Calculated properties

DFT-PBEsol gives a Bi-for-Al substitution in purple plague (AuAl₂) (Fm-3m) (substitution level 1/32) (remark: doubtful) an energy of substitution of 1.47 eV.
DFT (LDA) predicts that the (101) surface plane of CuAl₂Se₄ (I4̄2m) (thickness t = 4.8 Å) has a computed VBM–CBM gap of 0.00 eV.
DFT-r2SCAN predicts that Ca₂LaAg₂Ge₂ (R3̄m) has a density of electronic states g(E) within roughly 0.2 eV on either side of the Fermi level of 0.305 states/eV per atom.
PET-OMat-S (machine-learned potential) predicts that WRh₃Al₂ (P4/mmm) has an elastic stiffness constant C44 of 149.4 GPa, a polycrystalline Poisson's ratio ν (Hill average) of 0.262, a longitudinal wave velocity of the polycrystalline aggregate of 6.030 km s⁻¹, an isotropic aggregate V_S of 3.425 km s⁻¹ and a θ_D from elastic constants of 471.1 K.
DFT-PBEsol predicts that the (001) surface plane of Hf₄NbN₄ (I4/m) (thickness t = 6.8 Å) has a computed VBM–CBM gap of 0.00 eV.
DFT-r2SCAN gives the (0001) surface plane of Mg₂ScPd₂ (P3̄m1) (thickness t = 11.0 Å) an average nearest-neighbor distance ⟨d_NN⟩ of 2.729 angstrom, a slab thickness between the outermost nuclei of 9.331 angstrom and a smallest interatomic separation of 2.726 angstrom.
DFT (LDA) gives CuF₃ (copper(III) fluoride) (C2/m) a largest local magnetic moment (spin contribution) of 1.082 μ_B.
DFT-PBEsol gives Al₂S₃ (aluminium sulfide) (I4₁md) a V/N of 23.6 Å^3/atom.
optPBE-vdW gives the (001) surface plane of SrCuMnTe₃ (P2₁/m) (thickness t = 9.0 Å) (remark: doubtful: it includes the strain energy of another functional's geometry) a surface energy γ of 0.35 J/m^2.
DFT-PBEsol predicts that O_{P} (site 2 of 2) in Ga₄NP₂As (Cm) (substituted fraction x = 1/8) has a computed electronic gap between occupied and empty levels of 0.000 eV.
DFT (LDA) gives InAsS₃ (Immm) (remark: doubtful: it includes the strain energy of another functional's geometry) an E_form of -0.04 eV atom⁻¹.
DFT-PBEsol gives V_{Ga}× in MoCoGa (I4mm) (supercell of 27 atoms) (remark: doubtful) a net spin magnetization integrated over the cell of 0.000 μ_B.
DFT-r2SCAN gives ZrCoZnIn (F-43m) a density of electronic states g(E) within roughly 0.4 eV on either side of the Fermi level of 0.443 states/eV per atom.
DFT-HSE06 gives the (010) surface of Sc3Ga2N5 (Immm) (8.9 Å film) a computed VBM–CBM gap of 2.01 eV.
DFT-r2SCAN gives Mo_{Nb}× in NbWMo₆ (P4/mmm) (relative to the pure elements, supercell of 32 atoms) a formation energy E_f of 0.41 eV.
DFT-PBEsol gives Ir4Ni (R-3m) a density of electronic states g(E) within roughly 0.2 eV on either side of the Fermi level of 1.207 states/eV per atom.
HISS predicts that Ba2LaRuS3O3 (Fmm2) (remark: doubtful: it includes the strain energy of another functional's geometry) has an alloy formation enthalpy from the Fm3̄m parent compounds Ba₂LaRuO₆ and Ba₂LaRuS₆ of 65.48 meV per atom.
DFT-r2SCAN predicts that Ga_{Sn} in Pd₂CuSn (P4/mmm) (substituted fraction x = 1/8) has a lattice constant a of 3.965 angstrom, a lattice parameter c of 7.740 angstrom, an average distance from the impurity site to the 12 nearest atoms of 2.734 angstrom and a relative change in volume per atom of -1.250 %.
DFT-PBEsol gives the (001) surface plane of MgNi₄As₂ (P4₂/mnm) (thickness t = 7.3 Å) a surface energy γ of 1.63 J/m^2.
optB88-vdW predicts that ordered HfS₁.₅Se₀.₅ (Pm) (remark: doubtful) has an electron band mass of 0.57 m_0.
rVV10 gives a two-dimensional (2D) nanosheet of Pb₄O₂SBr₂ (C2/m) (1L nanosheet) a cleaving energy of 0.55 J/m^2.
DFT-PBEsol predicts that YMnB₄ (Pbam) has a density of electronic states g(E) within roughly 0.4 eV on either side of the Fermi level of 0.316 states/eV per atom, a near-E_F spin polarization of 4.66 % and a largest local magnetic moment (spin contribution) of 0.923 μ_B.
DFT-r2SCAN predicts that the (101̄0) surface plane of IrGa₂ (P6̄2m) (thickness t = 6.1 Å) has a vacuum work function of 4.84 eV.
DFT-PBEsol predicts that the (010) surface plane of double perovskite strontium yttrium tantalate (thickness t = 11.7 Å) has a computed VBM–CBM gap of 3.54 eV. Experiment gives bulk Sr2YTaO6 (P21/c) a band gap of 4.7 eV (powder, diffuse reflectance).